DFT results

K₂LiHgF₆ (space group Fm-3m) by DFT-r2SCAN -> volume 14.4 Å³/atom
CrClBr₂ (space group C2/m) by r²SCAN+rVV10 -> volume 25.3 Å³/atom
Cu₂ZnSnSe₄ (space group C2) by DFT-PBEsol -> volume 22.7 Å³/atom; vs experimental value: Cu2ZnSnSe4 (I-42m): volume = 22.93 Å³/atom (diffraction)
Ti₅Pt₄Pd (space group P4/mmm) by DFT-PBEsol -> volume 15.0 Å³/atom
Ni₂CuIn (space group I-4m2) by DFT-r2SCAN -> volume 12.9 Å³/atom
Ta₂WTe₃S₃ (space group Cm) by rev-vdW-DF2 -> volume 22.6 Å³/atom
Hf₂WIrO₈ (space group Cmm2) by DFT-PBEsol -> volume 11.7 Å³/atom
CsRbNbI₆ (space group F-43m) by WC -> volume 40.6 Å³/atom
delafossite ScAgO₂ by optB88-vdW -> volume 14.1 Å³/atom
Ag₁₂InSn₂ (space group I4/m) by DFT-PBEsol -> volume 17.7 Å³/atom
Nb₂W₆Mo₃ (space group C2/m) by DFT-r2SCAN -> volume 16.2 Å³/atom
Ca₆Si₂NF (space group Fm-3m) by r²SCAN+SOC -> volume 21.6 Å³/atom
Ti₄Fe₅Al (space group P4/mmm) by EAM (force field) -> volume 14.0 Å³/atom
ZrNi₂Ge₃ (space group I4/mmm) by DFT-PBEsol -> volume 15.1 Å³/atom
NbS₂ (space group Cmcm) by r²SCAN+D3(BJ) -> volume 19.1 Å³/atom
Ag4CuIn (space group Amm2) by DFT-PBEsol -> volume 16.6 Å³/atom
Ni₂Al₃ (space group I4/mmm) by HISS -> volume 12.4 Å³/atom
marcasite-type NiSe₂ by DFT-r2SCAN -> volume 17.9 Å³/atom; vs experimental value: NiSe2 (Pa-3): volume = 17.67 Å³/atom (diffraction)
ZrTi6Sn4 (space group R-3m) by DFT-PBEsol -> volume 18.7 Å³/atom
SrAgAl₃Ga₃ (space group P4mm) by DFT-HSE06 -> volume 20.6 Å³/atom
Y₃Ag₂Ga (space group P4/mmm) by DFT-PBEsol -> volume 22.6 Å³/atom
HfZr₄C₄ (space group I4/m) by PET-MAD-S 1.6 (machine-learned potential) -> volume 14.5 Å³/atom
In₄SeS₃ (space group P1) by HSE06+D3 (remark: doubtful: it relaxed to a cell whose proportions differ from the given one's by over 8%) -> volume 26.0 Å³/atom
Ti₃Ge (space group Cmcm) by r²SCAN+D3(BJ)-ATM -> volume 15.8 Å³/atom
Nb₁₀SeO₃ (space group Amm2) by r²SCAN+D3(BJ) -> volume 16.0 Å³/atom
Sc₅GeS₄ (space group I4/m) by r²SCAN+D3(BJ)-ATM -> volume 18.1 Å³/atom
La₂NBi (space group P4/nmm) by PET-OMat-S (machine-learned potential) -> volume 28.0 Å³/atom
KVCl6 (space group F-43m) by r²SCAN+D3(BJ)-ATM -> volume 27.4 Å³/atom
Mo₆Cr₇ (space group R-3m) by DFT-PBEsol -> volume 13.2 Å³/atom
Hf₄NbMoC₂N₄ (space group P1) by PET-MAD-S 1.6 (machine-learned potential) -> volume 11.3 Å³/atom
RhPd₂In₆ (space group P-3m1) by DFT-r2SCAN -> volume 21.5 Å³/atom
VNbO₄ (space group Cmm2) by DFT-PBEsol -> volume 10.8 Å³/atom